First-principles data

Compound & Symmetry & Case & experimental value & Theory & Remark & ω$_{max}$(Γ) [cm^-1] \\
\hline
Cd3ZnSe4 & Pm & - & - & PET-OMAD-S (machine-learned potential) & without LO-TO splitting & 205 \\
TaCrP$_{8}$ & C2 & - & - & PET-OMat-S (machine-learned potential) & without LO-TO splitting & 497 \\
AsPSeTe$_{2}$ & R3m & - & - & PBE+D3(BJ) & without LO-TO splitting & 293 \\
HfSnO4 & Cmmm & - & - & PET-MAD-S 1.6 (machine-learned potential) & without LO-TO splitting & 779 \\
2H-tungsten diselenide & P6$_{3}$/mmc & at 2 GPa & WSe2 (P63/mmc) at ambient pressure: highest zone-centre phonon 310 cm⁻¹ (resonant Raman scattering) & GFN1-xTB (tight binding) & without LO-TO splitting & 316 \\
Suzuki-type Li$_{6}$MgCl$_{8}$ & - & - & - & PET-MAD-S 1.6 (machine-learned potential) & without LO-TO splitting & 400 \\
MgSc2SnO6 & Imm2 & - & - & rigid-ion Morse (force field) & without LO-TO splitting & 820 \\
CuCo$_{3}$ & P4/mmm & - & - & MACE-MPA-0 (machine-learned potential) & without LO-TO splitting & 240 \\
PdAg$_{3}$ & Cmmm & - & - & GGA-PBE & without LO-TO splitting & 178 \\
ScAlN$_{2}$ & P3m1 & at the lattice parameters of GaAlN$_{2}$ & - & PET-OMAD-S (machine-learned potential) & without LO-TO splitting & 775 \\
LaSnAlTiO$_{6}$ & F$\bar{4}$3m & - & - & MACE-MPA-0 (machine-learned potential) & without LO-TO splitting & 769 \\
LaLuNb$_{2}$O$_{8}$ & I$\bar{4}$ & - & - & SevenNet-l3i5+D3(BJ) (machine-learned potential) & without LO-TO splitting & 773 \\
Sn$_{2}$GeSi & R3m & at 1 GPa & - & GFN1-xTB (tight binding) & without LO-TO splitting & 397 \\
MgC2 & C2/c & - & - & GGA-PBEsol & without LO-TO splitting & 1901 \\
rock-salt scandium monosulfide & Fm$\bar{3}$m & - & - & GGA-PBE & without LO-TO splitting & 304 \\
1T-TaS2 & P-3m1 & - & TaS2 (2H, P63/mmc): highest zone-centre phonon 404 cm⁻¹ (single crystal, 300 K, Raman spectroscopy) & PBE+D3(BJ) & without LO-TO splitting & 377 \\
Hf4Sn2CN & P-3m1 & - & - & PET-OMat-S (machine-learned potential) & without LO-TO splitting & 592 \\
SnSSe & P2/m & - & - & MACE-MPA-0+D3(BJ) (machine-learned potential) & without LO-TO splitting & 291 \\
Cs2CuInI6 & Fm-3m & - & - & r²SCAN & without LO-TO splitting & 123 \\
HfTi$_{2}$VN$_{4}$ & P2/m & - & - & PET-OMat-S (machine-learned potential) & without LO-TO splitting & 625 \\
In$_{2}$BSbAs$_{2}$ & Imm2 & - & - & GGA-PBEsol & without LO-TO splitting & 590 \\
MgZnGe$_{2}$O$_{6}$ & R3 & - & - & SevenNet-0 (machine-learned potential) & without LO-TO splitting & 663 \\
3C-silicon carbide & F$\bar{4}$3m & biaxially strained by +3% in the (001) plane & unstrained SiC (3C (zinc blende), F-43m): highest zone-centre phonon 797.5 cm⁻¹ (292 K, FTIR reflectance) & GGA-PBE & without LO-TO splitting & 743 \\
half-Heusler HfPtGe & F$\bar{4}$3m & - & - & GGA-PBE & without LO-TO splitting & 176 \\
SnGe$_{2}$SiO$_{8}$ & P2/m & - & - & MACE-MPA-0 (machine-learned potential) & without LO-TO splitting & 807 \\
BiSb3S6 & R3m & - & - & PET-OMAD-S+D3(BJ) (machine-learned potential) & without LO-TO splitting & 301 \\
CuGaO$_{2}$ (copper gallium oxide) & R3m & - & CuGaO2 (rhombohedral delafossite, R-3m): highest zone-centre phonon 729 cm⁻¹ (Raman spectroscopy) & MACE-MPA-0 (machine-learned potential) & without LO-TO splitting & 529 \\
InGa2Sb3 & I-4m2 & - & - & LDA & without LO-TO splitting & 215 \\
ZrTaNb$_{2}$N$_{4}$ & R$\bar{3}$m & - & - & MACE-MPA-0 (machine-learned potential) & without LO-TO splitting & 486 \\
GaAlPSb & Pmm2 & - & - & PET-OMat-S (machine-learned potential) & without LO-TO splitting & 381 \\
TiCoCuAl & P4mm & - & - & GGA-PBE & without LO-TO splitting & 309 \\
LaRhSi$_{3}$ & I4mm & strained +2.4% in shear between [100] and [001] & - & r²SCAN & without LO-TO splitting & 363 \\